{"formula": "h-BN", "sg": "P63/mmc", "case": "[1-100]–[0001] shear strain: +1.5%", "xc": "DD-r2SCANH", "calculated smallest valence-to-conduction band gap at the same k-point [eV]": 7.256, "experimental value": "BN (hexagonal (layered), P63/mmc): smallest direct gap 6.42 eV (film, 300 K, photocurrent excitation spectroscopy)"}
{"formula": "monoclinic SrBi2O4", "sg": "C2/m", "case": "+2% uniaxial deformation along [001], cell otherwise fixed", "xc": "rVV10", "calculated smallest valence-to-conduction band gap at the same k-point [eV]": 2.470}
{"formula": "monoclinic Rb2ZrCl2Br4", "sg": "C2/m", "case": "uniaxial strain ∥ [010]: +1%", "xc": "HSE06", "calculated smallest valence-to-conduction band gap at the same k-point [eV]": 4.085}
{"formula": "hexagonal NaTlTe2", "sg": "P-6m2", "xc": "HSE06", "remark": "doubtful", "calculated smallest valence-to-conduction band gap at the same k-point [eV]": 0.691}
{"formula": "Sc3AlN4", "sg": "R-3m", "case": "+1% biaxial strain in the (0001) plane", "xc": "vdW-DF-cx", "calculated smallest valence-to-conduction band gap at the same k-point [eV]": 1.477}
{"formula": "rhombohedral MgBe2Zn2Te5", "sg": "R3m", "xc": "PBEsol+D3(BJ)", "calculated smallest valence-to-conduction band gap at the same k-point [eV]": 1.948}
{"formula": "tetragonal Zn4P2IBr", "sg": "I-4", "xc": "M06-SX", "calculated smallest valence-to-conduction band gap at the same k-point [eV]": 2.866}
{"formula": "zinc-blende BeSe", "sg": "F-43m", "case": "(001)-plane biaxial strain: -1.5%", "xc": "r2SCAN-L", "calculated smallest valence-to-conduction band gap at the same k-point [eV]": 4.824, "experimental value": "unstrained BeSe (zincblende, F-43m): smallest direct gap 5.5 eV (direct gap at zone centre)"}
{"formula": "trigonal InAlN2", "sg": "P3m1", "case": "ε_biax = +1% in the (11-20) plane, all other strains zero", "xc": "evGW0@r2SCAN", "calculated smallest valence-to-conduction band gap at the same k-point [eV]": 1.991, "experimental value": "Al0.5In0.5N (alloy, wurtzite, P63mc): optical gap 2.56 eV (film, sputtered on sapphire, degenerate n-type 10^20-10^21 cm-3, Burstein-Moss shifted)"}
{"formula": "CsKPbF6", "sg": "P312", "xc": "HSE06", "calculated smallest valence-to-conduction band gap at the same k-point [eV]": 5.873}
{"formula": "trigonal BaTiNb2O8", "sg": "P-3m1", "case": "+3% uniaxial deformation along [11-20], cell otherwise fixed", "xc": "HSE06", "calculated smallest valence-to-conduction band gap at the same k-point [eV]": 4.470}
{"formula": "rhombohedral InSe", "case": "uniaxial strain ∥ [1-100]: -1%", "xc": "evGW@r2SCAN", "calculated smallest valence-to-conduction band gap at the same k-point [eV]": 1.624, "experimental value": "unstrained InSe (rhombohedral, R3m): smallest direct gap 1.35 eV"}
{"formula": "Cs2PbBrI3", "sg": "Immm", "case": "+1.6% biaxial strain in the (001) plane, other dimensions held", "xc": "HSE06", "calculated smallest valence-to-conduction band gap at the same k-point [eV]": 2.559}
{"formula": "cubic Ga4P3Bi", "sg": "P-43m", "xc": "SOGGA11-X", "calculated smallest valence-to-conduction band gap at the same k-point [eV]": 2.234}
{"formula": "Mg5CdZn2O8", "sg": "P4/mmm", "case": "at 10 GPa", "xc": "HSE06", "calculated smallest valence-to-conduction band gap at the same k-point [eV]": 4.670}
{"formula": "BeIn2SnAs2P2", "sg": "C2", "case": "at 2 GPa", "xc": "PBEsol", "calculated smallest valence-to-conduction band gap at the same k-point [eV]": 0.598}
{"formula": "cubic LiZnP", "sg": "F-43m", "xc": "r2SCAN", "calculated smallest valence-to-conduction band gap at the same k-point [eV]": 2.169}
{"formula": "monoclinic Ba3MoO6", "sg": "C2/m", "case": "ε_biax = +2% in the (010) plane, all other strains zero", "xc": "HSE06", "calculated smallest valence-to-conduction band gap at the same k-point [eV]": 3.613}
{"formula": "FeSb2", "sg": "Pnnm", "xc": "HSE06", "calculated smallest valence-to-conduction band gap at the same k-point [eV]": 1.199, "experimental value": "smallest direct gap 0.13 eV (marcasite, optical conductivity)"}
{"formula": "rhombohedral CIn4Cl6O", "sg": "R3m", "xc": "HSE06+D3(BJ)", "calculated smallest valence-to-conduction band gap at the same k-point [eV]": 2.936}
{"formula": "B-Ta2O5", "sg": "C2/c", "xc": "PBE0-1/3", "calculated smallest valence-to-conduction band gap at the same k-point [eV]": 6.412, "experimental value": "Ta2O5 (Amm2): band gap 4.0 eV (powder, diffuse reflectance)"}
{"formula": "monoclinic ScBiO3", "sg": "C2/m", "xc": "HSE06", "calculated smallest valence-to-conduction band gap at the same k-point [eV]": 4.127}
{"formula": "PbZn3Te4", "sg": "R3m", "xc": "HSE06", "calculated smallest valence-to-conduction band gap at the same k-point [eV]": 1.857}
{"formula": "rhombohedral HfSnPtSe6", "sg": "R3", "xc": "HSEsol", "calculated smallest valence-to-conduction band gap at the same k-point [eV]": 1.794}